ordered Ge0.25Si0.75 (#8) / GGA-PBEsol / mh* (harmonic average over directions) 0.184 mₑ
potassium hafnium fluoride (#15), +2% (001) biaxial strain, out-of-plane dimension fixed / GGA-PBEsol (remark: doubtful) / me* 1.84 mₑ
Ta2Se5 (#139) / PET-MAD-S 1.6 (machine-learned potential) / total energy with respect to the Cmmm structure 209.7 meV atom⁻¹
B3Al3N5P (#156) / PET-OMat-S (machine-learned potential) / bulk modulus B 211 GPa
Co2Ni3Si10 (#139), biaxially strained by -1.5% in the (001) plane / GGA-PBEsol / unit-cell edge length a 3.722 angstrom / unit-cell edge length c 27.17 angstrom / theoretical density 5.070 g/cm^3 / ⟨dNN⟩ 2.282 angstrom / minimum distance from Co to its nearest neighbors 2.261 angstrom / maximum first-shell Co–neighbour separation r_max 2.314 angstrom
fluorite cadmium difluoride, biaxially strained by +2% in the (111) plane / GGA-PBE / V/N 14 Å^3/atom [measured: unstrained CdF2 (Fm-3m): volume = 13.03 Å³/atom (diffraction)]
ordered Sc0.5In0.5N (#129) / GW (G₀W₀@PBEsol) / calculated band gap 1.6 eV
Pb2NbSnO6 (#87) / GGA-PBEsol / formation enthalpy -1.8 eV/atom
La3Si2 (#127) / GGA-PBE / unit-cell edge length a 7.929 angstrom / unit-cell edge length c 4.441 angstrom / theoretical density 5.625 g/cm^3 / ⟨dNN⟩ 2.908 angstrom / minimum distance from Si to its nearest neighbors 2.450 angstrom / maximum first-shell Si–neighbour separation r_max 2.450 angstrom [measured: a = 7.87, c = 4.5 Å, density = 5.633 g/cm³ (X-ray)]
NaLiH2 (P4/mmm), +2% biaxial strain in the (001) plane / PET-OMAD-S+D3(BJ) (machine-learned potential) / V/N 11 Å^3/atom
WTi3O8 (#21) / DFT-LDA (remark: doubtful: it includes the strain energy of another functional's geometry) / formation enthalpy -3.1 eV/atom
w-boron nitride / PET-OMat-S (machine-learned potential) / lowest optical phonon frequency at Γ (imaginary shown as negative) 456.4 1/cm
ordered Ga0.5Al0.5N (#160) / HSE06@PBE / calculated band gap 3.8 eV
SnVS4, sheet / RPBE / density of states within about 0.2 eV of the Fermi energy 0.472 states/eV per atom / spin polarization near EF 80.76 % / maximum spin magnetic moment on a single atom 1.081 μB
HgCd3S3Se (#156), same cell size and shape as HgZn3S3Se / HSE06 hybrid DFT / calculated band gap 1.7 eV
Hg3S2Se (#156) / MACE-MPA-0+D3(BJ) (machine-learned potential) / C44 8.93 GPa / Poisson's ratio (Hill) 0.398 / polycrystalline P-wave velocity 2.957 km s⁻¹ / S-wave velocity of the polycrystalline material 1.216 km s⁻¹ / Debye temperature from elastic constants 136.1 K
Sc2InAlN4 (Cm), at 2.5 GPa / GGA-PBE / maximum first-shell N–neighbour separation r_max 2.352 angstrom / volumetric strain -1.255 %
TiPdSi (#216) / PBE+SOC / Poisson's ratio (Hill) 0.328 / polycrystalline P-wave velocity 6.080 km s⁻¹ / S-wave velocity of the polycrystalline material 3.078 km s⁻¹ / Debye temperature from elastic constants 400.4 K
Ag2InGaO4 (#12) / GGA-PBEsol / V/N 13 Å^3/atom
B11 ZrAg (#129) / PET-OMAD-S (machine-learned potential) (remark: without LO-TO splitting) / highest phonon wavenumber at q = 0 (without LO–TO splitting) 212 1/cm
β-quartz silicon(IV) oxide, uniaxial [0001] strain of +1% / Vashishta (force field) / V/N 13 Å^3/atom [measured: unstrained SiO2 (P6222): volume = 13.23 Å³/atom (diffraction)]
Sc2AlN3 (#71) / WC (remark: doubtful) / me* 0.31 mₑ
HfTiS2Se2, ultrathin sheet, uniaxial strain εxx = +0.5%, x ∥ shortest lattice vector / r2SCAN meta-GGA / CBM depth below vacuum 5.5 eV
Pt3CoB4 (Pm) / GGA-PBE / density of states within about 0.2 eV of the Fermi energy 0.242 states/eV per atom